DFT results

According to PET-MAD-S 1.6 (machine-learned potential), CdHgSeTe (R3m) has an atomic volume of 32.3 A^3/atom.
According to PBE+D3(BJ), MoW₂S₆ (Cm) has an atomic volume of 17.3 A^3/atom.
At the PBE+D3(BJ) level, GaInSe₂ (R3m) shows an atomic volume of 26.7 A^3/atom.
According to r²SCAN+D3(BJ)-ATM, wurtzite InN (P6₃mc) has an atomic volume of 15.5 A^3/atom. Experiment gives it a volume of 15.39 Å³/atom (diffraction).
At the PBE+D3(BJ) level, Zr2Sn3S5Se5 (P3m1) shows an atomic volume of 23.6 A^3/atom.
At the MACE-MPA-0 (machine-learned potential) level, TiZrS₄ (Cmmm) shows an atomic volume of 21.4 A^3/atom.
According to DFT (PBE), GaInNAs (P3m1) has an atomic volume of 19.7 A^3/atom.
According to DFT (PBE), HfGeO₄ (I4₁/a) has an atomic volume of 10.7 A^3/atom. Measurements on it find a volume of 10.34 Å³/atom (diffraction).
At the PET-OMAD-S (machine-learned potential) level, hcp Pd (P6₃/mmc) shows an atomic volume of 14.6 A^3/atom. Experimentally, Pd (Fm-3m) has a volume of 14.71 Å³/atom (diffraction).
At the SevenNet-l3i5 (machine-learned potential) level, NbZrTi₂O₈ (C222) shows an atomic volume of 13.1 A^3/atom.
According to MEAM (force field), Ni₂Pt (I4/mmm) (remark: doubtful: it relaxed to a cell whose proportions differ from the given one's by over 8%) has an atomic volume of 12.5 A^3/atom.
According to rigid-ion Morse (force field), Sr2ZrSnO6 (Fm-3m) has an atomic volume of 13.9 A^3/atom.
At the PET-MAD-S 1.6+D3(BJ) (machine-learned potential) level, Cd₃MgSSeTe₂ (Pmm2) shows an atomic volume of 29.8 A^3/atom.
At the DFT (PBEsol) level, NiAs-type NiS shows an atomic volume of 12.7 A^3/atom. Experiment gives NiS (P63/mmc) a volume of 13.60 Å³/atom (diffraction).
At the GFN1-xTB (tight binding) level, CdPb₅Te₆ (C2/m) shows an atomic volume of 30.2 A^3/atom.
At the SevenNet-0 (machine-learned potential) level, SnSiO₄ (C2) shows an atomic volume of 18.4 A^3/atom.